Relaxed structures from a DFT study of interstitial Pt in Ga2O3 (R-3c)

They can include metastable forms and reference structures, such as a clean host or a free molecule. Learned potentials proposed many of the starting structures, and made any amorphous part.

A periodic cell (Ga32O48Pt, charge +4), relaxed in r2SCAN with forces of up to 0.46 eV/Å left:
81
Lattice="-4.9855 -8.6352 0 -9.971 0 0 -4.9855 -2.8784 -8.9624" pbc="T T T"
Ga -14.956 -8.656 -8.6
Ga -9.958 -8.628 -8.601
Ga -12.481 -4.314 -8.599
O -13.937 -10.106 -7.765
O -8.968 -10.04 -7.801
O -16.672 -8.805 -7.801
O -11.709 -8.793 -7.796
O -14.222 -7.054 -7.797
O -9.213 -7.021 -7.765
O -11.46 -5.748 -7.796
O -6.647 -5.693 -7.806
O -14.247 -4.47 -7.763
O -9.081 -4.355 -7.803
O -6.708 -2.91 -7.802
O -11.753 -2.75 -7.799
Ga -7.471 -7.292 -7.023
Ga -12.463 -7.201 -6.973
Ga -10.056 -2.843 -7.02
Ga -4.91 -2.827 -7.022
Ga -7.476 -4.32 -6.721
Ga -17.451 -10.079 -6.381
Ga -12.451 -9.975 -6.364
Ga -14.873 -5.822 -6.364
Ga -10.065 -5.801 -6.363
O -10.728 -10.26 -5.584
O -15.689 -10.216 -5.576
O -13.238 -8.473 -5.565
O -8.24 -8.484 -5.577
O -15.98 -7.173 -5.587
O -10.976 -7.232 -5.563
O -13.179 -5.896 -5.564
O -8.271 -5.763 -5.551
O -10.683 -4.168 -5.585
O -13.466 -2.899 -5.574
O -5.833 -4.289 -5.548
O -8.331 -2.91 -5.545
Ga -14.951 -8.617 -4.753
Ga -9.992 -8.643 -4.753
Ga -12.45 -4.337 -4.754
Pt -7.479 -4.322 -4.325
Ga -7.489 -7.264 -4.148
Ga -12.465 -7.199 -4.117
Ga -4.923 -2.856 -4.144
Ga -10.021 -2.838 -4.146
O -6.458 -8.649 -3.379
O -9.221 -7.288 -3.361
O -4.035 -4.345 -3.363
O -11.737 -3.036 -3.379
O -9.18 -1.323 -3.358
O -4.238 -1.27 -3.378
O -11.481 -8.647 -3.324
O -14.209 -7.325 -3.322
O -11.702 -5.621 -3.323
O -6.768 -5.735 -3.151
O -9.056 -4.229 -3.149
O -6.61 -3 -3.148
Ga -2.491 -1.44 -2.725
Ga -10.005 -5.797 -2.451
Ga -4.937 -5.77 -2.453
Ga -7.494 -1.395 -2.45
Ga -14.943 -8.624 -1.931
Ga -9.992 -8.633 -1.932
Ga -12.458 -4.341 -1.934
Ga -7.484 -4.32 -1.581
O -8.206 -8.707 -1.207
O -3.324 -2.763 -1.207
O -10.914 -1.499 -1.204
O -13.233 -8.776 -1.067
O -10.718 -7.08 -1.069
O -13.444 -5.746 -1.068
O -5.744 -7.102 -1.048
O -8.498 -5.77 -1.015
O -5.721 -4.482 -1.018
O -10.751 -4.437 -1.05
O -8.223 -2.715 -1.013
O -5.941 -1.427 -1.048
Ga -12.465 -7.2 -0.281
Ga -7.481 -7.195 -0.259
Ga -9.967 -2.883 -0.259
Ga -4.996 -2.889 -0.261
Ga -2.5 -1.446 -0.146

A periodic cell (Ga32O48Pt, charge +2), relaxed in r2SCAN with forces of up to 0.14 eV/Å left:
81
Lattice="-4.9855 -8.6352 0 -9.971 0 0 -4.9855 -2.8784 -8.9624" pbc="T T T"
Ga -9.975 -8.682 -8.703
Ga -12.486 -4.285 -8.662
Ga -7.49 -4.337 -8.657
Ga -14.953 -8.69 -8.485
O -11.543 -5.831 -7.967
O -11.728 -8.841 -7.917
O -9.134 -7.117 -7.945
O -9.262 -4.492 -7.871
O -13.978 -10.143 -7.806
O -8.988 -10.086 -7.848
O -16.699 -8.809 -7.811
O -14.253 -7.067 -7.824
O -6.525 -5.753 -7.8
O -14.21 -4.447 -7.813
O -11.694 -2.774 -7.811
O -6.748 -2.788 -7.835
Ga -12.529 -7.29 -7.103
Ga -7.45 -7.231 -7.022
Ga -9.966 -2.927 -6.977
Ga -5.004 -2.885 -7.024
Ga -10.074 -5.953 -6.826
Ga -17.452 -10.092 -6.421
Ga -12.482 -10.122 -6.428
Ga -14.962 -5.747 -6.403
O -11.042 -7.48 -5.877
O -10.753 -10.275 -5.621
O -15.723 -10.247 -5.571
O -13.289 -8.563 -5.64
O -8.232 -8.489 -5.612
O -15.95 -7.205 -5.607
O -13.207 -5.914 -5.627
O -10.793 -4.235 -5.584
O -5.712 -4.198 -5.561
O -13.462 -2.859 -5.595
O -8.197 -5.815 -5.531
O -8.487 -2.914 -5.538
Ga -9.981 -8.723 -4.865
Ga -14.976 -8.657 -4.778
Ga -12.563 -4.305 -4.787
Ga -7.395 -4.239 -4.681
Pt -9.949 -5.735 -4.51
Ga -12.526 -7.272 -4.283
Ga -7.372 -7.203 -4.176
Ga -4.96 -2.855 -4.18
Ga -9.957 -2.791 -4.092
O -11.45 -8.604 -3.413
O -6.476 -8.65 -3.364
O -14.214 -7.315 -3.399
O -9.151 -7.247 -3.397
O -11.693 -5.693 -3.446
O -3.981 -4.31 -3.354
O -4.216 -1.262 -3.386
O -6.729 -5.597 -3.33
O -11.709 -3.022 -3.347
O -6.655 -2.958 -3.318
O -9.187 -1.242 -3.336
O -8.924 -4.055 -3.064
Ga -4.973 -5.769 -2.559
Ga -7.46 -1.397 -2.53
Ga -2.485 -1.418 -2.538
Ga -9.891 -5.592 -2.145
Ga -9.98 -8.596 -1.982
Ga -14.935 -8.631 -1.936
Ga -12.489 -4.279 -1.936
Ga -7.427 -4.24 -1.852
O -8.251 -8.74 -1.153
O -13.411 -5.763 -1.167
O -3.245 -2.705 -1.15
O -5.967 -1.379 -1.153
O -13.195 -8.731 -1.124
O -5.732 -7.07 -1.148
O -10.687 -7.037 -1.089
O -5.693 -4.452 -1.139
O -10.956 -1.428 -1.112
O -8.413 -5.699 -0.996
O -10.809 -4.409 -1.016
O -8.215 -2.677 -1.045
Ga -4.991 -2.83 -0.478
Ga -12.458 -7.182 -0.297
Ga -7.458 -7.233 -0.297
Ga -9.97 -2.838 -0.262

A periodic cell (Ga32O48Pt), relaxed in r2SCAN with forces of up to 0.42 eV/Å left:
81
Lattice="-4.9855 -8.6352 0 -9.971 0 0 -4.9855 -2.8784 -8.9624" pbc="T T T"
Ga -14.939 -8.639 -8.677
Ga -12.424 -4.326 -8.677
Ga -9.967 -8.628 -8.587
Ga -7.441 -4.3 -8.628
O -6.503 -5.863 -7.968
O -14.159 -7.084 -7.871
O -14.143 -4.446 -7.925
O -6.738 -2.652 -7.923
O -13.984 -10.051 -7.84
O -8.955 -10.046 -7.792
O -16.673 -8.787 -7.842
O -11.704 -8.732 -7.822
O -9.214 -7.065 -7.842
O -11.466 -5.766 -7.839
O -9.176 -4.425 -7.794
O -11.723 -2.75 -7.812
Ga -4.941 -2.842 -7.08
Ga -12.461 -7.194 -6.994
Ga -7.487 -7.236 -7.037
Ga -9.987 -2.843 -7.03
Ga -14.924 -5.815 -6.636
Ga -12.433 -10.039 -6.46
Ga -10.056 -5.774 -6.451
Ga -17.471 -10.093 -6.373
O -5.944 -4.137 -6.234
O -15.982 -7.303 -5.672
O -15.743 -10.204 -5.581
O -10.741 -10.205 -5.565
O -13.224 -8.501 -5.588
O -8.27 -8.539 -5.575
O -10.981 -7.213 -5.6
O -8.364 -5.999 -5.629
O -13.21 -5.878 -5.62
O -10.728 -4.177 -5.588
O -13.483 -2.896 -5.553
O -8.534 -2.758 -5.63
Ga -7.896 -4.323 -4.989
Ga -14.951 -8.638 -4.783
Ga -10.008 -8.631 -4.758
Ga -12.465 -4.31 -4.738
Pt -5.799 -5.023 -4.495
Ga -7.513 -7.277 -4.172
Ga -12.46 -7.172 -4.175
Ga -10.021 -2.802 -4.154
Ga -5.011 -2.791 -4.057
O -6.472 -8.647 -3.353
O -9.225 -7.315 -3.355
O -11.662 -5.621 -3.373
O -8.993 -4.29 -3.391
O -11.47 -8.595 -3.337
O -14.168 -7.312 -3.321
O -11.675 -2.955 -3.313
O -9.215 -1.269 -3.349
O -4.214 -1.264 -3.315
O -3.832 -4.255 -3.225
O -6.715 -2.882 -3.183
O -6.748 -5.923 -2.961
Ga -9.95 -5.748 -2.536
Ga -7.488 -1.358 -2.494
Ga -2.483 -1.41 -2.488
Ga -4.84 -5.786 -2.322
Ga -7.432 -4.278 -1.953
Ga -14.941 -8.619 -1.941
Ga -9.958 -8.61 -1.918
Ga -12.399 -4.272 -1.889
O -10.67 -4.445 -1.153
O -13.193 -8.74 -1.117
O -8.216 -8.732 -1.134
O -10.71 -7.055 -1.106
O -8.456 -5.723 -1.099
O -5.697 -4.436 -1.084
O -8.223 -2.745 -1.113
O -3.219 -2.701 -1.081
O -10.936 -1.404 -1.107
O -5.635 -7.09 -0.994
O -13.358 -5.733 -1.041
O -5.922 -1.388 -1.032
Ga -9.949 -2.857 -0.372
Ga -12.42 -7.198 -0.251
Ga -7.457 -7.171 -0.327
Ga -4.946 -2.859 -0.284

A periodic cell (Ga32O48Pt, charge -2), relaxed in r2SCAN with forces of up to 0.28 eV/Å left:
81
Lattice="-4.9855 -8.6352 0 -9.971 0 0 -4.9855 -2.8784 -8.9624" pbc="T T T"
Ga -12.432 -4.322 -8.656
Ga -14.961 -8.627 -8.644
Ga -9.968 -8.622 -8.586
Ga -7.346 -4.276 -8.415
O -11.743 -11.072 -8.071
O -6.479 -6.022 -8.044
O -14.178 -4.409 -7.894
O -8.986 -10.073 -7.791
O -14.042 -10.039 -7.816
O -16.691 -8.806 -7.82
O -11.714 -8.642 -7.849
O -9.203 -7.056 -7.823
O -14.154 -7.049 -7.845
O -11.44 -5.728 -7.824
O -9.169 -4.412 -7.783
O -11.716 -2.759 -7.816
Ga -7.488 -7.253 -6.982
Ga -12.441 -7.151 -6.973
Ga -9.989 -2.845 -7
Ga -5.059 -2.848 -7.019
Ga -14.955 -5.735 -6.678
O -6.446 -4.118 -6.618
Ga -12.486 -10.004 -6.544
Ga -17.473 -10.109 -6.375
Ga -10.012 -5.763 -6.4
O -15.746 -10.207 -5.568
O -10.781 -10.239 -5.617
O -8.269 -8.553 -5.572
O -13.225 -8.505 -5.592
O -15.99 -7.325 -5.609
O -10.916 -7.248 -5.596
O -8.308 -5.966 -5.599
O -13.076 -5.903 -5.59
O -10.724 -4.176 -5.574
O -13.457 -2.906 -5.59
O -8.531 -2.751 -5.601
Ga -7.611 -4.252 -5.025
Ga -9.994 -8.694 -4.763
Ga -14.943 -8.653 -4.748
Ga -12.455 -4.304 -4.688
Pt -5.561 -5.152 -4.55
Ga -12.424 -7.179 -4.188
Ga -9.973 -2.845 -4.162
Ga -7.517 -7.224 -4.142
Ga -5.003 -2.901 -4.081
O -11.479 -8.636 -3.352
O -9.263 -7.347 -3.366
O -11.642 -5.644 -3.357
O -8.964 -4.31 -3.415
O -6.482 -8.65 -3.324
O -14.123 -7.371 -3.309
O -11.623 -2.929 -3.295
O -9.215 -1.294 -3.323
O -4.239 -1.321 -3.346
O -6.761 -2.904 -3.239
O -3.735 -4.193 -3.132
O -6.935 -5.952 -2.866
Ga -9.936 -5.749 -2.556
Ga -7.487 -1.384 -2.49
Ga -2.501 -1.418 -2.451
Ga -4.874 -5.769 -2.369
Ga -7.443 -4.294 -2.003
Ga -14.939 -8.63 -1.936
Ga -9.979 -8.611 -1.939
Ga -12.398 -4.254 -1.813
O -8.245 -8.701 -1.187
O -10.662 -4.46 -1.167
O -13.195 -8.764 -1.095
O -10.739 -7.066 -1.106
O -5.697 -4.408 -1.09
O -8.216 -2.754 -1.092
O -5.93 -1.403 -1.054
O -5.592 -7.054 -1.043
O -13.377 -5.735 -1.022
O -8.529 -5.681 -1.04
O -3.195 -2.662 -1.029
O -10.932 -1.386 -1.047
Ga -7.454 -7.122 -0.494
Ga -9.952 -2.876 -0.389
Ga -4.923 -2.839 -0.266
Ga -12.438 -7.206 -0.247

A periodic cell (Ga32O48Pt, charge -1, atomic moments summing to 0.9 μB), relaxed in r2SCAN with forces of up to 0.43 eV/Å left:
81
Lattice="-4.9855 -8.6352 0 -9.971 0 0 -4.9855 -2.8784 -8.9624" pbc="T T T"
Ga -14.96 -8.637 -8.656
Ga -12.435 -4.326 -8.662
Ga -9.96 -8.625 -8.594
Ga -7.418 -4.289 -8.571
O -6.487 -5.907 -7.991
O -6.747 -2.578 -7.989
O -14.152 -7.066 -7.864
O -14.176 -4.436 -7.889
O -8.977 -10.069 -7.799
O -14.004 -10.05 -7.834
O -16.691 -8.787 -7.834
O -11.704 -8.709 -7.838
O -9.206 -7.056 -7.826
O -11.451 -5.746 -7.836
O -9.177 -4.418 -7.791
O -11.718 -2.756 -7.82
Ga -12.434 -7.182 -6.989
Ga -7.484 -7.227 -7.001
Ga -5.01 -2.854 -7.029
Ga -9.99 -2.844 -7.012
Ga -14.919 -5.796 -6.65
Ga -12.463 -10.036 -6.485
Ga -17.471 -10.088 -6.383
Ga -10.007 -5.753 -6.418
O -6.246 -4.097 -6.332
O -15.746 -10.198 -5.583
O -10.753 -10.208 -5.586
O -13.221 -8.503 -5.6
O -8.268 -8.53 -5.579
O -15.971 -7.313 -5.648
O -10.934 -7.221 -5.601
O -13.113 -5.897 -5.615
O -8.304 -5.944 -5.596
O -10.729 -4.173 -5.586
O -13.471 -2.894 -5.586
O -8.544 -2.757 -5.613
Ga -7.688 -4.239 -4.938
Ga -14.944 -8.645 -4.756
Ga -9.996 -8.648 -4.758
Ga -12.456 -4.297 -4.716
Pt -5.557 -5.089 -4.542
Ga -12.435 -7.181 -4.186
Ga -7.522 -7.23 -4.162
Ga -9.992 -2.831 -4.17
Ga -4.989 -2.813 -4.066
O -9.257 -7.337 -3.354
O -11.663 -5.634 -3.355
O -8.989 -4.301 -3.402
O -11.48 -8.627 -3.346
O -6.485 -8.639 -3.341
O -14.127 -7.381 -3.31
O -11.639 -2.939 -3.312
O -6.776 -2.922 -3.276
O -9.219 -1.294 -3.336
O -4.219 -1.273 -3.327
O -3.758 -4.169 -3.171
O -6.906 -5.913 -2.943
Ga -9.946 -5.751 -2.546
Ga -7.492 -1.39 -2.504
Ga -2.485 -1.415 -2.484
Ga -4.882 -5.793 -2.367
Ga -7.448 -4.308 -1.966
Ga -14.94 -8.631 -1.939
Ga -9.971 -8.612 -1.927
Ga -12.402 -4.274 -1.857
O -13.2 -8.768 -1.095
O -8.232 -8.729 -1.144
O -10.734 -7.064 -1.105
O -8.504 -5.712 -1.061
O -10.677 -4.455 -1.148
O -5.709 -4.428 -1.082
O -8.217 -2.754 -1.107
O -3.208 -2.685 -1.052
O -10.932 -1.404 -1.09
O -5.936 -1.416 -1.073
O -5.633 -7.075 -1.033
O -13.389 -5.741 -1.042
Ga -7.463 -7.151 -0.38
Ga -9.953 -2.87 -0.38
Ga -12.441 -7.21 -0.256
Ga -4.943 -2.856 -0.275

A periodic cell (Ga32O48Pt, charge +1, atomic moments summing to 0.9 μB), relaxed in r2SCAN with forces of up to 0.53 eV/Å left:
81
Lattice="-4.9855 -8.6352 0 -9.971 0 0 -4.9855 -2.8784 -8.9624" pbc="T T T"
Ga -9.985 -8.691 -8.711
Ga -12.49 -4.303 -8.659
Ga -7.493 -4.344 -8.65
Ga -14.96 -8.681 -8.538
O -11.724 -8.824 -7.887
O -9.148 -7.135 -7.946
O -11.56 -5.857 -7.949
O -6.479 -5.762 -7.855
O -9.267 -4.506 -7.874
O -13.983 -10.136 -7.806
O -8.998 -10.081 -7.845
O -16.702 -8.807 -7.814
O -14.231 -7.079 -7.836
O -14.201 -4.449 -7.819
O -11.716 -2.756 -7.845
O -6.74 -2.786 -7.822
Ga -12.545 -7.299 -7.041
Ga -7.426 -7.218 -7.036
Ga -9.986 -2.927 -6.999
Ga -4.983 -2.88 -7.017
Ga -10.113 -6.028 -6.814
Ga -17.438 -10.076 -6.407
Ga -12.47 -10.111 -6.414
Ga -14.941 -5.755 -6.426
O -11.073 -7.446 -5.738
O -15.707 -10.18 -5.573
O -10.74 -10.245 -5.599
O -13.263 -8.56 -5.616
O -8.231 -8.488 -5.607
O -15.873 -7.227 -5.615
O -13.2 -5.899 -5.608
O -7.906 -5.877 -5.645
O -5.659 -4.181 -5.586
O -10.889 -4.024 -5.644
O -13.462 -2.832 -5.588
O -8.466 -2.901 -5.538
Ga -9.965 -8.677 -4.802
Ga -14.943 -8.636 -4.763
Ga -12.556 -4.287 -4.771
Ga -7.338 -4.246 -4.761
Pt -9.704 -5.451 -4.716
Ga -12.474 -7.223 -4.228
Ga -7.379 -7.206 -4.199
Ga -4.97 -2.839 -4.177
Ga -9.988 -2.775 -4.113
O -11.463 -8.616 -3.363
O -14.196 -7.305 -3.374
O -9.152 -7.276 -3.383
O -11.69 -5.635 -3.385
O -4.008 -4.299 -3.354
O -4.222 -1.275 -3.358
O -6.476 -8.635 -3.348
O -6.746 -5.585 -3.337
O -11.73 -2.994 -3.333
O -6.702 -2.984 -3.346
O -9.194 -1.249 -3.333
O -9.089 -4.09 -2.97
Ga -4.988 -5.758 -2.555
Ga -7.475 -1.414 -2.523
Ga -2.484 -1.415 -2.522
Ga -9.994 -5.73 -2.252
Ga -9.973 -8.63 -1.964
Ga -14.947 -8.63 -1.934
Ga -12.48 -4.305 -1.945
Ga -7.495 -4.293 -1.882
O -13.439 -5.773 -1.152
O -8.248 -8.768 -1.121
O -13.216 -8.748 -1.119
O -10.719 -7.094 -1.08
O -5.754 -7.075 -1.138
O -5.737 -4.461 -1.143
O -8.216 -2.696 -1.055
O -3.248 -2.734 -1.142
O -10.954 -1.435 -1.116
O -5.976 -1.414 -1.145
O -8.464 -5.759 -1.033
O -10.816 -4.478 -1.001
Ga -4.993 -2.859 -0.467
Ga -12.48 -7.199 -0.283
Ga -7.478 -7.233 -0.28
Ga -9.978 -2.878 -0.302

A periodic cell (Ga32O48Pt, charge +3, atomic moments summing to 0.9 μB), relaxed in r2SCAN with forces of up to 0.12 eV/Å left:
81
Lattice="-4.9855 -8.6352 0 -9.971 0 0 -4.9855 -2.8784 -8.9624" pbc="T T T"
Ga -9.976 -8.667 -8.686
Ga -12.468 -4.311 -8.679
Ga -7.446 -4.304 -8.695
Ga -14.943 -8.619 -8.446
O -9.139 -7.077 -7.961
O -9.23 -4.369 -7.952
O -11.484 -5.8 -7.919
O -13.934 -10.059 -7.805
O -8.985 -10.076 -7.83
O -16.694 -8.8 -7.806
O -11.679 -8.741 -7.806
O -14.191 -7.034 -7.8
O -6.482 -5.739 -7.847
O -14.177 -4.451 -7.837
O -11.702 -2.782 -7.801
O -6.724 -2.743 -7.841
Ga -7.428 -7.208 -7.056
Ga -12.469 -7.189 -7.012
Ga -4.978 -2.885 -7.032
Ga -9.952 -2.84 -7.04
Ga -9.895 -5.751 -6.877
Ga -17.459 -10.08 -6.412
Ga -12.449 -10.081 -6.42
Ga -14.929 -5.748 -6.42
O -8.13 -5.806 -5.74
O -15.703 -10.224 -5.61
O -10.738 -10.241 -5.596
O -13.191 -8.499 -5.591
O -8.223 -8.479 -5.598
O -15.909 -7.208 -5.619
O -10.846 -7.213 -5.594
O -13.181 -5.909 -5.568
O -10.795 -4.264 -5.576
O -5.682 -4.183 -5.608
O -8.489 -2.891 -5.597
O -13.462 -2.846 -5.582
Ga -9.939 -8.746 -4.787
Ga -14.943 -8.644 -4.785
Ga -7.385 -4.256 -4.826
Ga -12.578 -4.284 -4.746
Pt -9.97 -5.758 -4.481
Ga -7.362 -7.232 -4.215
Ga -4.998 -2.873 -4.176
Ga -10.002 -2.77 -4.174
Ga -12.555 -7.26 -4.135
O -6.479 -8.67 -3.379
O -11.452 -8.625 -3.364
O -14.259 -7.333 -3.353
O -9.145 -7.252 -3.385
O -6.76 -5.607 -3.394
O -9.094 -4.303 -3.368
O -11.718 -3.038 -3.363
O -6.749 -3.018 -3.371
O -9.202 -1.275 -3.366
O -4.237 -1.292 -3.351
O -4.031 -4.308 -3.343
O -11.81 -5.711 -3.222
Ga -5.012 -5.768 -2.541
Ga -7.491 -1.435 -2.542
Ga -2.481 -1.436 -2.549
Ga -10.046 -5.765 -2.084
Ga -9.988 -8.677 -1.921
Ga -14.963 -8.632 -1.929
Ga -12.512 -4.308 -1.906
Ga -7.472 -4.327 -1.949
O -8.239 -8.735 -1.161
O -5.75 -4.482 -1.162
O -8.261 -2.776 -1.155
O -3.247 -2.716 -1.156
O -6.006 -1.458 -1.156
O -13.217 -8.773 -1.12
O -5.763 -7.065 -1.124
O -13.458 -5.777 -1.114
O -10.956 -1.441 -1.132
O -10.711 -7.148 -1.009
O -8.456 -5.717 -1.042
O -10.801 -4.44 -1
Ga -4.997 -2.898 -0.516
Ga -12.494 -7.212 -0.266
Ga -7.472 -7.206 -0.282
Ga -9.965 -2.849 -0.276

A periodic cell (Ga32O48Pt, charge +5, atomic moments summing to 0.9 μB), relaxed in r2SCAN with forces of up to 0.34 eV/Å left:
81
Lattice="-4.9855 -8.6352 0 -9.971 0 0 -4.9855 -2.8784 -8.9624" pbc="T T T"
Ga -14.953 -8.658 -8.592
Ga -9.955 -8.621 -8.592
Ga -12.484 -4.314 -8.596
O -13.931 -10.108 -7.766
O -8.964 -10.03 -7.803
O -16.668 -8.812 -7.803
O -11.709 -8.792 -7.798
O -14.221 -7.053 -7.803
O -9.208 -7.01 -7.755
O -11.463 -5.749 -7.801
O -6.65 -5.693 -7.795
O -14.255 -4.473 -7.762
O -9.086 -4.353 -7.804
O -6.705 -2.911 -7.799
O -11.763 -2.749 -7.803
Ga -7.464 -7.301 -7.038
Ga -12.465 -7.201 -6.97
Ga -10.065 -2.84 -7.044
Ga -4.905 -2.817 -7.044
Ga -7.485 -4.312 -6.728
Ga -17.455 -10.079 -6.381
Ga -12.451 -9.973 -6.365
Ga -14.873 -5.824 -6.37
Ga -10.067 -5.8 -6.371
O -10.724 -10.268 -5.588
O -15.686 -10.216 -5.587
O -13.236 -8.474 -5.564
O -8.24 -8.478 -5.581
O -15.982 -7.17 -5.588
O -10.975 -7.227 -5.563
O -13.184 -5.898 -5.563
O -10.68 -4.164 -5.591
O -13.475 -2.906 -5.582
O -8.261 -5.734 -5.517
O -5.875 -4.301 -5.514
O -8.314 -2.92 -5.53
Ga -14.946 -8.616 -4.755
Ga -9.994 -8.64 -4.758
Ga -12.453 -4.341 -4.76
Pt -7.487 -4.315 -4.298
Ga -7.489 -7.282 -4.152
Ga -10.046 -2.828 -4.171
Ga -4.911 -2.847 -4.151
Ga -12.464 -7.199 -4.117
O -6.452 -8.656 -3.382
O -9.22 -7.274 -3.364
O -4.048 -4.347 -3.362
O -11.745 -3.04 -3.387
O -9.178 -1.336 -3.365
O -4.236 -1.262 -3.381
O -11.477 -8.647 -3.326
O -14.207 -7.332 -3.32
O -11.702 -5.617 -3.324
O -6.768 -5.74 -3.162
O -9.048 -4.219 -3.161
O -6.612 -3.009 -3.141
Ga -2.49 -1.444 -2.725
Ga -10.019 -5.807 -2.43
Ga -4.93 -5.778 -2.438
Ga -7.494 -1.383 -2.445
Ga -14.949 -8.626 -1.928
Ga -9.99 -8.641 -1.932
Ga -12.459 -4.34 -1.935
Ga -7.463 -4.321 -1.529
O -8.204 -8.706 -1.21
O -3.32 -2.761 -1.209
O -10.913 -1.505 -1.207
O -13.237 -8.78 -1.067
O -10.715 -7.085 -1.066
O -13.441 -5.743 -1.066
O -10.748 -4.442 -1.053
O -5.944 -1.43 -1.05
O -5.743 -7.1 -1.049
O -8.495 -5.77 -1.024
O -5.704 -4.483 -1.011
O -8.225 -2.718 -1.022
Ga -12.468 -7.2 -0.284
Ga -7.478 -7.198 -0.26
Ga -9.97 -2.886 -0.26
Ga -4.988 -2.881 -0.26
Ga -2.496 -1.445 -0.148

A periodic cell (Ga32O48Pt, charge +3, atomic moments summing to 1 μB), relaxed in r2SCAN with forces of up to 0.17 eV/Å left:
81
Lattice="-4.9855 -8.6352 0 -9.971 0 0 -4.9855 -2.8784 -8.9624" pbc="T T T"
Ga -14.962 -8.65 -8.592
Ga -9.962 -8.645 -8.612
Ga -12.45 -4.309 -8.622
O -13.942 -10.096 -7.769
O -8.967 -10.057 -7.805
O -16.678 -8.806 -7.783
O -11.705 -8.794 -7.796
O -14.201 -7.055 -7.799
O -9.213 -7.04 -7.784
O -11.438 -5.745 -7.797
O -6.639 -5.688 -7.796
O -14.196 -4.477 -7.841
O -9.053 -4.365 -7.763
O -6.708 -2.898 -7.821
O -11.723 -2.751 -7.799
Ga -7.476 -7.278 -7.015
Ga -12.443 -7.2 -6.981
Ga -4.888 -2.872 -7.026
Ga -10.026 -2.847 -6.99
Ga -7.407 -4.308 -6.677
Ga -17.436 -10.075 -6.379
Ga -12.446 -9.975 -6.365
Ga -14.843 -5.82 -6.389
Ga -10.044 -5.795 -6.365
O -5.661 -4.223 -5.703
O -15.688 -10.218 -5.559
O -10.723 -10.242 -5.59
O -13.236 -8.469 -5.565
O -8.237 -8.486 -5.573
O -15.964 -7.164 -5.59
O -10.966 -7.23 -5.566
O -13.154 -5.895 -5.573
O -8.277 -5.81 -5.551
O -10.679 -4.175 -5.563
O -13.425 -2.881 -5.574
O -8.361 -2.875 -5.563
Ga -14.956 -8.617 -4.753
Ga -9.99 -8.647 -4.751
Ga -12.449 -4.329 -4.747
Pt -7.524 -4.313 -4.319
Ga -7.499 -7.245 -4.153
Ga -4.952 -2.879 -4.181
Ga -12.471 -7.198 -4.125
Ga -10.023 -2.856 -4.106
O -6.473 -8.643 -3.38
O -4.047 -4.346 -3.365
O -11.761 -3.032 -3.362
O -9.19 -1.312 -3.352
O -4.254 -1.284 -3.382
O -11.486 -8.64 -3.324
O -14.217 -7.324 -3.327
O -9.232 -7.294 -3.348
O -11.732 -5.627 -3.309
O -6.775 -5.741 -3.151
O -6.613 -2.975 -3.164
O -9.207 -4.197 -3
Ga -2.512 -1.432 -2.719
Ga -4.958 -5.77 -2.462
Ga -7.491 -1.401 -2.464
Ga -10.036 -5.799 -2.438
Ga -14.946 -8.629 -1.933
Ga -9.994 -8.632 -1.936
Ga -12.475 -4.336 -1.923
Ga -7.516 -4.335 -1.651
O -8.215 -8.721 -1.199
O -3.336 -2.762 -1.195
O -10.926 -1.501 -1.205
O -13.222 -8.767 -1.087
O -10.73 -7.08 -1.067
O -13.459 -5.754 -1.07
O -5.749 -7.113 -1.046
O -8.506 -5.778 -1.002
O -5.749 -4.492 -1.029
O -10.811 -4.44 -0.968
O -8.196 -2.717 -1.026
O -5.928 -1.423 -1.038
Ga -12.47 -7.201 -0.271
Ga -7.489 -7.202 -0.256
Ga -9.945 -2.883 -0.288
Ga -5.007 -2.912 -0.269
Ga -2.505 -1.457 -0.115

A periodic cell (Ga32O48Pt, charge +2), relaxed in r2SCAN with forces of up to 0.19 eV/Å left:
81
Lattice="-4.9855 -8.6352 0 -9.971 0 0 -4.9855 -2.8784 -8.9624" pbc="T T T"
Ga -14.928 -8.682 -8.658
Ga -9.948 -8.675 -8.652
Ga -12.437 -4.318 -8.628
O -16.432 -6.01 -8.146
O -16.653 -8.838 -7.853
O -14.13 -7.117 -7.866
O -9.212 -7.069 -7.855
O -14.192 -4.492 -7.854
O -13.93 -10.113 -7.786
O -8.956 -10.082 -7.829
O -11.68 -8.825 -7.803
O -11.443 -5.777 -7.84
O -11.698 -2.771 -7.789
O -9.131 -4.399 -7.721
O -6.657 -2.865 -7.748
Ga -7.46 -7.298 -7.091
Ga -12.425 -7.232 -7.007
Ga -4.862 -2.889 -7
Ga -10.005 -2.818 -6.904
Pt -7.4 -4.404 -6.613
Ga -14.841 -5.853 -6.491
Ga -17.452 -10.072 -6.416
Ga -10.052 -5.792 -6.41
Ga -12.454 -10.001 -6.328
O -15.942 -7.175 -5.654
O -10.706 -10.242 -5.574
O -8.231 -8.498 -5.618
O -13.23 -8.449 -5.57
O -10.952 -7.234 -5.594
O -13.158 -5.896 -5.624
O -8.277 -5.926 -5.63
O -5.643 -4.287 -5.629
O -10.692 -4.184 -5.567
O -13.431 -2.886 -5.578
O -15.769 -10.16 -5.549
O -8.551 -2.587 -5.331
Ga -14.96 -8.598 -4.761
Ga -9.955 -8.635 -4.77
Ga -12.447 -4.343 -4.782
Ga -7.575 -4.082 -4.35
Ga -12.464 -7.2 -4.162
Ga -7.463 -7.148 -4.214
Ga -4.929 -2.854 -4.16
Ga -10.031 -2.787 -4.093
O -6.487 -8.567 -3.385
O -14.21 -7.291 -3.352
O -9.189 -7.305 -3.376
O -11.706 -5.632 -3.372
O -4.01 -4.331 -3.382
O -11.745 -3.011 -3.363
O -4.22 -1.27 -3.374
O -11.468 -8.633 -3.34
O -6.764 -5.576 -3.319
O -9.225 -1.24 -3.272
O -9.045 -4.246 -3.23
O -6.618 -2.947 -3.236
Ga -2.472 -1.388 -2.7
Ga -9.984 -5.795 -2.526
Ga -4.987 -5.743 -2.534
Ga -7.471 -1.393 -2.477
Ga -12.451 -4.361 -1.954
Ga -9.955 -8.656 -1.935
Ga -14.925 -8.607 -1.932
Ga -7.477 -4.378 -1.746
O -10.694 -4.525 -1.177
O -3.329 -2.79 -1.216
O -10.907 -1.493 -1.221
O -13.197 -8.776 -1.077
O -8.186 -8.794 -1.136
O -10.695 -7.111 -1.105
O -5.751 -7.109 -1.068
O -13.437 -5.78 -1.113
O -8.453 -5.823 -1.073
O -5.73 -4.512 -1.083
O -8.181 -2.757 -1.088
O -5.915 -1.441 -1.05
Ga -9.921 -2.951 -0.367
Ga -12.43 -7.213 -0.291
Ga -5.003 -2.942 -0.304
Ga -7.479 -7.238 -0.244
Ga -2.431 -1.591 -0.069
